DFT results

NiAs-type magnesium selenide (space group P63/mmc), (0001)-plane biaxial strain: +3%
functional: WC
atomic volume: 21 Å3/atom

Mg5CdZn2O8 (space group P4/mmm), 10 GPa
functional: DFT (PBEsol)
atomic volume: 10 Å3/atom

CsLiI2 (space group P4/nmm), +3% uniaxial strain along [001]
functional: GAM
atomic volume: 46 Å3/atom

Y2PtCu (space group P4/mmm)
functional: N12
atomic volume: 21 Å3/atom

CsRbCu2BrCl3 (space group Cm)
functional: PBEsol+D3(BJ)
atomic volume: 25 Å3/atom

tin(IV) oxide (SnO2) (space group C2/m)
functional: rigid-ion Morse (force field)
atomic volume: 14 Å3/atom
measured: SnO2 (P42/mnm): volume = 11.92 Å³/atom (diffraction)

RbCs2Bi (space group Fm-3m)
functional: DFT (PBEsol)
atomic volume: 48 Å3/atom

BaCu2Te2 (space group I4/mmm)
functional: PET-OMat-S+D3(BJ) (machine-learned potential)
atomic volume: 25 Å3/atom

CdBeZn2O4 (space group I-42m)
functional: DFT (PBEsol)
atomic volume: 11 Å3/atom

antimony sesquioxide (Sb2O3) (space group Pccn)
functional: DFT-LDA
atomic volume: 16 Å3/atom
measured: volume = 16.56 Å³/atom (diffraction)

Sr3Ca3Ag4Zn2 (space group C2/m)
functional: r2SCAN+D3(BJ)
atomic volume: 26 Å3/atom

Sn3Ge5 (space group Amm2)
functional: GFN1-xTB (tight binding)
atomic volume: 26 Å3/atom

La2PBr2 (space group C2/m)
functional: BEEF-vdW
atomic volume: 33 Å3/atom

Zr2SbP (space group P63/mmc)
functional: r2SCAN meta-GGA
atomic volume: 21 Å3/atom

Sc2Mg (space group Cmcm)
functional: HSE06 hybrid DFT
atomic volume: 24 Å3/atom

Ge3S5Se (space group Cm)
functional: rVV10
atomic volume: 21 Å3/atom

In3Al2N2P3 (space group R3m), ε_[1-100] = -1.2%, uniaxial
functional: r2SCAN+D4
atomic volume: 19 Å3/atom

CGe3Si (space group Imm2)
functional: PET-OMAD-S (machine-learned potential)
atomic volume: 17 Å3/atom

ScTaP2 (space group R-3m)
functional: DFT (PBEsol)
atomic volume: 17 Å3/atom

AsSCl (space group P63mc)
functional: DFT-LDA
atomic volume: 21 Å3/atom

potassium lanthanum tetrafluoride (KLaF4) (space group P4/mmm)
functional: AM05
atomic volume: 17 Å3/atom

CaAg3Au2 (space group Imm2)
functional: r2SCAN meta-GGA
atomic volume: 20 Å3/atom

Hg3ZnS2Te2 (space group Amm2)
functional: PBE0
atomic volume: 29 Å3/atom

Sc2Ga3N5 (space group Imm2)
functional: r2SCAN meta-GGA
atomic volume: 13 Å3/atom